Simulation summary

| Crystal | Space group | System | Method | Result | experiment |
|---|---|---|---|---|---|
| CuGa2AsS2 | I-4m2 | - | PET-MAD-S 1.6+D3(BJ) (machine-learned potential) | volume 19.8 Å³ per atom | - |
| YScIn2N4 | P-42m | - | r2SCAN meta-GGA | calculated band gap 1.15 eV | - |
| iodine trichloride | P-1 | at 6 GPa | HSE06+D3 | lattice constant a 5.051 Å; lattice constant b 5.309 Å; lattice constant c 7.846 Å; density 4.039 g/cm³; mean distance to the nearest neighbour 2.395 Å; shortest distance from I to its first shell of neighbours 2.308 Å | ICl3 (P-1): a = 5.48 Å (X-ray diffraction, on the paper's own axes); ICl3 (P-1) at ambient pressure: density 3.12 g/cm³ (298 K) |
| Br4Cl4Cs3Fr | Amm2 | - | GGA-PBEsol | shear modulus (Hill average) 4.61 GPa; Young's modulus (Hill average) 11.87 GPa; highest zone-centre vibration of the computed cell 242.3 cm⁻¹; energy of mixing from FrBrCl and CsBrCl in the C2/m structure 0.529 meV/atom; Poisson's ratio (Hill average) 0.289; longitudinal speed of sound in a polycrystal 2.046 km/s | - |
| HgK2Te | Fm-3m | - | DFT-LDA | hole mass (harmonic mean over directions) 0.392 m_e | - |
| AlAuTiZn | Pmmm | - | BLYP | volume 16.8 Å³ per atom | - |
| BiKSeTe | R3m | - | mBEEF | volume 34.0 Å³ per atom | - |
| BaN2Si | I-42d | - | r2SCAN+rVV10 | calculated band gap 2.55 eV | BaN2Si (Cmce): optical gap 4.1 eV (roughly, at an unstated temperature) |